Simulation summary

DFT (r2SCAN) run on Rb2NaFe2F7 (#139) finished: net spin moment = 0.00 μB/atom
DFT-PBE run on Fe2GeSi (#187), (0001) biaxial strain, ε∥ = +3%, ε⊥ = 0 finished: net spin moment = 0.57 μB/atom; vs measured: unstrained FeSi0.5Ge0.5 (alloy, cubic FeSi type, P213): saturation moment per atom 0.1 μB (polycrystal, 5 K, spontaneous moment, SQUID magnetometry)
DFT-PBE run on Co2Ge (#62), -1.5% [100] uniaxial strain finished: net spin moment = 0.39 μB/atom
DFT-PBEsol run on FeCo3 (#65), +0.75% [001] uniaxial strain finished: net spin moment = 1.82 μB/atom
PW91 run on Co2Pt2PdNi (#12) finished: net spin moment = 0.92 μB/atom
DFT (r2SCAN) run on wurtzite MnTe, at 3 gigapascals finished: net spin moment = 2.50 μB/atom
DFT (r2SCAN) run on PtNi3 (#221), using the MnNi3 cell parameters (remark: doubtful) finished: net spin moment = 0.65 μB/atom; vs measured: unstrained PtNi3 (Cu3Au type, Pm-3m): saturation moment per atom 0.415 μB (0 K, ordered state)
DFT (LDA) run on Re3Co5 (#25), using the Re3Ru5 cell parameters finished: net spin moment = 0.66 μB/atom
DFT-PBEsol run on Zr3VO8 (Pm-3m), at 8 GPa finished: net spin moment = 0.08 μB/atom
DFT (r2SCAN) run on C14 ZrFe2 (#194), at 4.5 gigapascals finished: net spin moment = 1.19 μB/atom; vs measured: ZrFe2 (Fd-3m) at ambient pressure: net moment 1.05 μB/atom (at 4.2 K)
hybrid DFT (HSE06) run on FeCoF4 (#65), uniaxial strain ∥ [010]: -2.4%, transverse dimensions constant finished: net spin moment = 0.17 μB/atom
DFT-PBEsol run on CoFe (Imma), -0.8% biaxial strain in the (001) plane finished: net spin moment = 2.15 μB/atom; vs measured: unstrained Fe0.5Co0.5 (Pm-3m): saturation moment per atom 2.42 μB (magnetization)
DFT-PBE run on Cs2AuMnCl6 (P-3m1), at 8 GPa finished: net spin moment = 0.40 μB/atom
DFT (r2SCAN) run on RuCo3Si4 (#146) finished: net spin moment = 0.18 μB/atom
DFT-PBE run on Co3PO4F3 (#146) finished: net spin moment = 0.82 μB/atom
DFT (LDA) run on L10 PtFe finished: net spin moment = 0.00 μB/atom; vs measured: net moment 1.7 μB/atom